Computed values

At the r²SCAN level, the (101) surface of RhCu4Zn5 [P4/mmm] (11.6 Å film) shows a surface energy of 1.72 J/m².
According to r²SCAN, Ga2GeBi (1 1 0) [I-42d] (4.2 Å thick layer) has a surface energy of 0.51 J/m².
At the MACE-MPA-0 (machine-learned potential) level, KMnF4 [P2_1/c] shows a volume of 15.6 Å³ per atom. Experiment gives it a volume of 14.15 Å³/atom (293 K, diffraction).
According to r²SCAN-L, a sulfur substitutional on antimony (S_Sb) in Ga5AlAs5Sb [Cm] (1 in every 4 substituted) (remark: doubtful: it includes the strain energy of another functional's geometry) has a substitution energy of -0.43 eV.
At the HSE level, a film with its surfaces parallel to the (001) planes of SrZn (thickness of about 12 Å, with substitution of the outermost Zn by Cd) shows a work function of 2.85 eV.
At the HISS level, RhIn2 (1 1 1) [Fm-3m] (7.2 Å thick layer) shows a work function of 4.15 eV.
According to GGA-PBEsol, TiRhCu [Cmcm] has a density of states within about 0.4 eV of the Fermi level of 0.727 states/eV per atom.
According to r²SCAN+rVV10, Co substituting for V in MnV2O4 [I41/amd] (1 in 8) (remark: not the ground state; doubtful: the reference from which the result counts may be unsound) has a substitution energy of 2.74 eV.